DFT results

Experimentally, BaMnF4 (Cmc21) has a = 4.219, b = 15.098, c = 6.001 Å (245 K, diffraction, on the paper's own axes). RPBE predicts that BaMnF₄ (#36) has a lattice constant a of 4.314 Å, a b of 15.847 Å and a lattice parameter c of 6.177 Å. Experimentally, FeSO4 (orthorhombic, Cmcm) has an ordered moment of 4.1 μB (for Fe, 4.2 K). optB86b-vdW predicts that β-FeSO₄ has a spin contribution to the Fe magnetic moment of 3.31 μB. As measured, Na2Mg(CO3)2 (R-3) has a bulk modulus of 68.6 GPa (single crystal, synchrotron single-crystal XRD in a diamond-anvil cell). PBE0 predicts that eitelite Na₂Mg(CO₃)₂ has a K0 of 70 GPa. Experiment gives B4C (R-3m) a band gap of 2.0 eV (icosahedral). TASK predicts that rhombohedral B4C (R-3m) (on the r2SCAN structure) has a calculated direct band gap of 2.03 eV. r2SCAN0 predicts that ilmenite CoTiO₃ (remark: in its own antiferromagnetic order) has a net magnetic moment μ of 0.00 Bohr magnetons per atom. In the lab, SrH2 (Pnma) shows a volume of 14.93 Å³/atom (293 K, diffraction). PBE+D3 gives orthorhombic SrH₂ a V/N of 14.3 A^3/atom. When YPd3 (Pm-3m) is measured, the volume is 16.83 Å³/atom (diffraction). HSE predicts that L12 YPd₃ has a V/N of 17.2 A^3/atom. Experiment gives SbTeI (phase not stated) an optical gap of 1.28 eV (in the basal plane, light polarised E perpendicular to c). DD-RSH-CAM with spin-orbit coupling predicts that SbTeI (#12) (after r2SCAN+rVV10 structural relaxation) has a calculated bandgap of 1.11 eV. In the lab, RbF (Fm-3m) shows a zone-centre LO phonon of 286 cm⁻¹ (infrared reflectivity oscillator fit). GGA-PBEsol gives B1 RbF a top Γ-point phonon frequency ν_max with the long-range dipole-dipole (LO-TO) correction of 265 1/cm and a LO phonon frequency at Γ of 265 1/cm. When SrTiO3 (Pm-3m) is measured, the shear modulus is 117 GPa (perovskite, isotropic aggregate), the Young's modulus is 285 GPa, the Poisson's ratio is 0.24, the C11 is 316 GPa (cubic, single crystal, 298 K, adiabatic) and the C12 is 102.5 GPa (cubic, single crystal). r²SCAN predicts that cubic SrTiO3 (Pm-3m) has an effective isotropic shear modulus μ of 122 GPa, a polycrystalline Young's modulus E of 302 GPa, an isotropic transverse contraction ratio of 0.234, an elastic modulus C11 of 353 GPa, an elastic modulus C12 of 108 GPa and an elastic modulus C13 of 108 GPa. Measurements on KCu3S2 (C2/m) find a volume of 18.23 Å³/atom (diffraction). BLYP gives KCu3S2 (C2/m) (remark: it relaxed far from the starting structure) a V/N of 20.6 A^3/atom. Experiment gives CsI (Pm-3m) a formation enthalpy of -83.9 kcal/mol (298 K). HSE predicts that CsCl-type CsI has an E_form of -1.67 eV atom⁻¹. mBJ predicts that Cs₂ZnGe₃S₈ (#14) (after r2SCAN+rVV10 structural relaxation) (remark: it relaxed far from the starting structure) has a calculated direct band gap of 3.17 eV. As measured, Zr5Si3 (P63/mcm) has a volume of 18.71 Å³/atom (diffraction). vdW-DF-cx gives Mn5Si3-type Zr5Si3 (P63/mcm) a V/N of 18.9 A^3/atom. When Nb2SnC (P63/mmc) is measured, the Young's modulus is 216 GPa. HSE06+D3 predicts that Nb2SnC MAX phase (P63/mmc) has an effective isotropic shear modulus μ of 107 GPa, a polycrystalline Young's modulus E of 273 GPa, an isotropic transverse contraction ratio of 0.278, an elastic modulus C11 of 315 GPa, an elastic modulus C12 of 119 GPa and an elastic modulus C13 of 163 GPa. Experiment gives AlTi4N3 (P63/mmc) a volume of 11.33 Å³/atom (diffraction). PBEsol, at 300 K with vibrations, on the crystal relaxed again in that predicts that AlTi₄N₃ MAX phase has a V/N of 11.2 A^3/atom. As measured, CuHg(SeO3)2 (P21/c) has a volume of 14.51 Å³/atom (293 K, diffraction). DFT-LDA predicts that CuHg(SeO₃)₂ (#14) has a V/N of 13.7 A^3/atom. Measurements on PrNi5 (P6/mmm) find a formation enthalpy of -161 kJ/mol (298 K, uses interpolated dissolution enthalpy for Pr, aluminium solution calorimetry). BLYP gives PrNi₅ (#191) an E_form of -0.32 eV atom⁻¹. r2SCAN0 predicts that CsNO3 (P31) has a calculated bandgap of 6.79 eV. In the lab, EuVO4 (I41/amd) shows a = 7.237, c = 6.367 Å (zircon). r2SCANh gives EuVO4 (I41/amd) a lattice constant a of 7.227 Å and a lattice parameter c of 6.346 Å. HSE gives antifluorite K₂Se (after r2SCAN+rVV10 structural relaxation) a calculated bandgap of 3.06 eV. GGA-PBEsol predicts that Ba2BiFeS5 (Pnma) has a sound velocity, longitudinal of 3.43 km s⁻¹, a S-wave velocity VS of 1.95 km s⁻¹ and a ΘD of 216 K. r2SCAN+D4 gives cubic TlMnCl₃ an elastic modulus C33 of 71.0 GPa, an elastic modulus C44 of 18.9 GPa and an elastic modulus C66 of 18.9 GPa. In the lab, NbC (Fm-3m) shows a Debye temperature of 761 K (calorimetric, per gram-atom basis, average or preferred value, low-temperature heat capacity). r2SCAN+rVV10 predicts that rocksalt NbC (#225) has a sound velocity, longitudinal of 8.84 km s⁻¹, a S-wave velocity VS of 5.29 km s⁻¹ and a ΘD of 775 K.